Within vdW-DF2, NbRh3 (Pm-3m) is found to have a formation energy of -0.5 eV/atom.
Within r²SCAN0, X2-YSO is found to have a low-frequency dielectric constant of 10. As measured, Y2SiO5 (C2/c) has a static permittivity of 10.96 (middle principal value, infrared generalized ellipsometry).
wurtzite copper(I) hydride was studied in r²SCAN0, where its V/N equals 8 A^3/atom. Experiment gives it a volume of 8.36 Å³/atom (diffraction).
rock-salt SrO (Fm-3m) was studied in HSE06+D3, where its calculated smallest direct band-gap energy E_g,dir equals 4.85 eV. In the lab, SrO (Fm-3m) shows a smallest direct gap of 5.79 eV (NaCl type, single crystal, 2 K, direct gap at X point).
Within vdW-DF3-opt2, half-Heusler HfCoSb (F-43m, no. 216) is found to have a c33 of 286 GPa, a c44 of 74.5 GPa and a c66 of 74.5 GPa.
Within mBJ, Ba5Ta4O15 (P-3m1) (on the r2SCAN structure) is found to have a calculated band-gap energy of 4.2 eV. Experiment gives it a band gap of 4.5 eV (powder, diffuse reflectance).
tetragonal Mn2Sb (P4/nmm) was studied in MS2, where its V/N equals 16 A^3/atom. As measured, it has a volume of 18.17 Å³/atom (diffraction).
Within vdW-DF2, O3-LiVO₂ is found to have a P-wave velocity of 7.22 km/s, a shear wave velocity of 4.12 km/s and a Debye temperature T_D of 637 K.
MnP-type platinum monogermanide (Pnma, no. 62) was studied in r²SCAN-L, where its formation energy equals -0.4 eV/atom. In experiments on PtGe (Pnma), the formation enthalpy is -91 kJ/mol, or -0.47 eV per atom (by direct synthesis calorimetry).
Within DFT-r2SCAN, crednerite CuMnO₂ is found to have a spin moment per Mn atom of 3.26 μB. Experimentally, it has an ordered moment of 3.03 μB (for Mn, 4 K, neutron powder diffraction).
YAG (yttrium aluminum garnet) was studied in rVV10, where its formation energy equals -3.5 eV/atom. As measured, it has a formation enthalpy of -7177 kJ/mol (298 K, calorimetry).
Within revPBE, AlB2-type terbium diboride is found to have a V/N of 12 A^3/atom. In the lab, TbB2 (P6/mmm) shows a volume of 12.20 Å³/atom (diffraction).
Ba3Bi2TeO9 (P-3c1) was studied in BEEF-vdW, where its formation energy equals -2.0 eV/atom.
CsOH (Cmc21) was studied in DFT-r2SCAN, where its cohesion energy equals 3.36 eV/atom.
Within optB88-vdW, sursassite Mn₂Al₃Si₃O₁₁(OH)₃ (remark: in its own antiferromagnetic order) is found to have a magnetization M of 0.0 μB/atom.
Within rev-vdW-DF2, UN (Fm-3m) is found to have a magnetization M of 0.6 μB/atom.
Within revPBE, chalcopyrite copper indium diselenide is found to have a V/N of 26 A^3/atom. As measured, it has a volume of 24.24 Å³/atom (diffraction).
rock-salt cadmium(II) oxide was studied in AM05 (remark: without LO-TO splitting), where its highest-frequency Γ mode without LO–TO splitting equals 246 cm^-1. Measurements on it find a highest zone-centre phonon of 262 cm⁻¹ (rocksalt, infrared measurements).
face-centered cubic iridium was studied in vdW-DF-cx, where its cell parameter a equals 3.838 Å. In the lab, it shows a = 3.84 Å.
Within HSEsol, bixbyite lutetia is found to have a rigidity modulus μ of the isotropic aggregate of 77.2 GPa, an isotropic Young's modulus of 201 GPa, an isotropic Poisson's ratio of 0.302, a c11 of 256 GPa, a c12 of 125 GPa and a c13 of 125 GPa. Experiment gives it a shear modulus of 69.31 GPa (Mn2O3 type, polycrystal, 293 K, 96% dense, resonance), a Young's modulus of 178 GPa (ceramic) and a Poisson's ratio of 0.287 (Mn2O3 type, polycrystal, 293 K, 96% dense, resonance).
B1 thorium monocarbide was studied in PBE0, where its V/N equals 19 A^3/atom.
Within DFT-r2SCAN, Na₃Sn₂ClF₆ (R-3c, no. 167) is found to have a cell parameter a of 5.710 Å and a lattice constant c of 42.905 Å. Experimentally, it has a = 5.741, c = 43.503 Å (296 K, X-ray diffraction).
cubic barium fluoride (Fm-3m, no. 225) was studied in rVV10, where its calculated band-gap energy equals 6.3 eV. In experiments on BaF2 (Fm-3m), the band gap is 10.5 eV.
cubic Laves phase NbCr₂ was studied in DFT-HSE06, where its magnetization M equals 0.1 μB/atom.
Ba₃P₃O₁₀Cl (Pca2₁, no. 29) (on the r2SCAN structure) was studied in DFT-HSE06, where its calculated smallest direct band-gap energy E_g,dir equals 7.04 eV.
xenotime terbium orthophosphate was studied in HSEsol (remark: of the electrons alone, at long wavelengths), where its index of refraction (n) equals 1.75 and its linear birefringence equals 0.0968. In the lab, TbPO4 (I41/amd) shows a refractive index of 1.677 (at 589 nm, in the basal plane).
Rb₅Li₆B₁₁O₂₂ (C2, no. 5) (on the r2SCAN structure) was studied in HISS, where its calculated band-gap energy equals 7.0 eV.
triniobium octabromide (R-3m, no. 166) was studied in RPBE (remark: it relaxed far from the starting structure; the highest polar mode's), where its ω_TO(Γ) equals 285 cm^-1.
Within r²SCAN+U, Ba2CoWO6 (Fm-3m) is found to have a calculated smallest direct band-gap energy E_g,dir of 2.93 eV.
Within DFT-PBE, BaGd2ZnO5 (Pnma) is found to have a V/N of 15 A^3/atom. Measurements on it find a volume of 14.34 Å³/atom (diffraction).
TaCl4 (C2/m) was studied in DFT-HSE06, where its cell parameter a equals 13.514 Å, its length of lattice vector b equals 6.783 Å, its lattice constant c equals 8.796 Å and its β equals 130.48 degrees. In the lab, it shows a = 11.898, b = 6.775, c = 8.145 Å (diffraction cell quoted from ICSD 402406, on the paper's own axes).
CsYHgSe3 (Cmcm) was studied in DFT-PBE, where its cell parameter a equals 4.301 Å, its length of lattice vector b equals 16.374 Å and its lattice constant c equals 11.164 Å. In the lab, CsYHgSe3 (Cmcm) shows a = 4.223, b = 15.839, c = 10.997 Å (153 K, diffraction, on the paper's own axes).